At the DFT (LDA) level, wurtzite InSb (P63mc) shows a volume of 34 Å³ per atom. Experimentally, InSb (F-43m) has a volume of 34.12 Å³/atom (diffraction).

At the PET-MAD-S 1.6 (machine-learned potential) level, HfNbAlC (P-3m1) shows a lowest optical phonon at the zone centre (negative if imaginary) of 71.10 cm⁻¹.

At the MEAM (force field) level, Pd₃Cu (No. 65) (biaxial ε∥ = -0.8%, (001) plane) shows an energy relative to the unstrained cell of 1.259 meV/atom and a mean in-plane stress, positive in tension of -1.818 GPa.

According to DFT-PBEsol, TiWTe₈ (No. 89) has a lattice constant a of 6.447 Å, a lattice constant c of 6.738 Å, a density of 7.427 g/cm³ and a mean distance to the nearest neighbour of 2.816 Å.

At the CHGNet 0.3.0 (machine-learned potential) level, La₂O₃ (lanthanum sesquioxide) (No. 164) (at the lattice parameters of Gd₂O₃) shows a bulk modulus of 193 GPa. Experimentally, unstrained La2O3 (A-type hexagonal, P-3m1) has a bulk modulus of 113 GPa.

According to DFT-PBE, macedonite (lead(II) titanate) (at the lattice parameters of BaTiO₃) has a static dielectric constant of 147. In the lab, unstrained PbTiO3 (perovskite, P4mm) shows a static permittivity of 190 (practical ceramic, possibly modified).

At the rigid-ion Morse (force field) level, cubic strontium titanium trioxide (No. 221) (starting symmetry: Pmmm) shows an energy relative to the Pm-3m structure of 0.00 meV/atom.

According to DFT-PBEsol, YIn₃N₄ (No. 12) has an electron effective mass of 0.11 electron masses.

At the HSE06@PBE level, Zn2STe (P-4m2) (-3% biaxial strain in the (001) plane) shows a calculated smallest direct gap of 1.643 eV.

According to HSE06@PBE, MgCdZn2O4 (P3m1) (-0.75% biaxial strain in the (0001) plane) has a calculated band gap of 1.9 eV.

According to DFT-PBEsol, PbBi (No. 12) (+0.5% uniaxial strain parallel to [100]) has a density of states within about 0.2 eV of the Fermi level of 0.539 states/eV per atom.

At the DFT-PBE level, CoNiSi₄ (No. 123) (ε = +2% along [001], all other strain components zero) shows a lowest optical phonon at the zone centre (negative if imaginary) of 172.3 cm⁻¹.

According to DFT-HSE06, TlGaSSe (No. 156) has a calculated band gap of 0.8 eV.

According to optB88-vdW, L12 TiPt₃ has a mean Fermi velocity of 2.510 10⁵ m/s, a shear modulus (Hill average) of 106.7 GPa, a Young's modulus (Hill average) of 278.4 GPa, an elastic constant C11 of 336.8 GPa, an elastic constant C12 of 187.3 GPa and an elastic constant C44 of 135.5 GPa.

At the DFT-PBEsol level, TaNbN₂ (No. 174) (ε = -4.5% along [0001], all other strain components zero) shows a density of states within about 0.4 eV of the Fermi level of 0.114 states/eV per atom.

At the DFT (LDA) level, Sn₃PtSe₈ (No. 12) (biaxial ε∥ = +1%, (001) plane) shows a calculated band gap of 0.4 eV.

According to MACE-MPA-0 (machine-learned potential), WTa₃O₈ (No. 65) (remark: doubtful: it relaxed to a cell whose proportions differ from the given one's by over 8%) has a shear modulus (Hill average) of 48.91 GPa and a Young's modulus (Hill average) of 136.3 GPa.

At the rev-vdW-DF2 level, SnGe₃Se₂Te₂ (No. 6) shows a formation energy of -0.2 eV per atom.

At the PBE0 level, wurtzite lithium chloride (-0.8% uniaxial strain parallel to [0001]) shows a calculated band gap of 8.0 eV. In experiments on unstrained LiCl (rock-salt, Fm-3m), the band gap is 9.5 eV (approximate).

According to DFT-PBE, Ca₂RuTaO₆ (No. 87) has a calculated band gap of 0.0 eV.

At the DFT-r2SCAN level, a 2D sheet of MoTe₂ (molybdenum(IV) telluride) (uniaxially strained by +6% along a shortest lattice vector) (remark: doubtful) shows a density of states within about 0.2 eV of the Fermi level of 0.113 states/eV per atom.

According to DFT-HSE06, a 2D sheet of GeSb₂Te₄ (GST-124) (in-plane strain: -1%, biaxial) (remark: doubtful) has an electron affinity of 4.0 eV.

According to DFT-PBEsol, La₂NiZnO₆ (No. 148) (remark: doubtful) has a mean electronic relative permittivity of 10.09 and a long-wavelength refractive index (mean over directions) of 3.177.

At the DFT-PBEsol level, rock-salt aluminium antimonide shows a volume of 23 Å³ per atom. When AlSb (F-43m) is measured, the volume is 28.86 Å³/atom (diffraction).

At the DFT-r2SCAN level, Co₂ZrSi₂ (No. 139) (biaxial ε∥ = -2%, (110) plane) shows a calculated band gap of 0.0 eV.

According to PBE+D3(BJ), InGa₃Se₃S (No. 156) (biaxial ε∥ = +2.25%, (0001) plane) has a volume of 26 Å³ per atom.

At the r2SCAN+D3(BJ) level, InSbSe₃ (No. 160) (biaxial ε∥ = -0.75%, (0001) plane) shows a hole mass (harmonic mean over directions) of 0.509 m_e, an energy relative to the unstrained cell of 0.983 meV/atom and a mean in-plane stress, positive in tension of -0.806 GPa.

According to DFT-r2SCAN, Ti₂Pt₂AlP (No. 160) has a formation energy of -1.0 eV per atom.

According to SevenNet-0 (machine-learned potential), IrLi₃N (No. 221) has a longitudinal speed of sound in a polycrystal of 3.083 km/s, a transverse speed of sound in a polycrystal of 1.705 km/s and an elastic Debye temperature of 250.2 K.

At the DFT-HSE06 level, SiGe (No. 156) shows a calculated band gap of 1.0 eV. Experimentally, Si0.5Ge0.5 (alloy, amorphous) has an optical gap of 1.43 eV (film, hydrogenated a-Si,Ge:H, about 50 at.% Ge, magnetron sputtered, Tauc plot).

At the r2SCAN+D3(BJ) level, Mo₃ReS₈ (No. 25) (biaxial ε∥ = +1.6%, (010) plane) shows a density of states within about 0.4 eV of the Fermi level of 0.308 states/eV per atom, an energy relative to the unstrained cell of 5.602 meV/atom and a mean in-plane stress, positive in tension of 3.112 GPa.

According to SevenNet-0+D3(BJ) (machine-learned potential), InTe (indium(II) telluride) (No. 194) (remark: without LO-TO splitting) has a highest zone-center phonon of 206 cm⁻¹.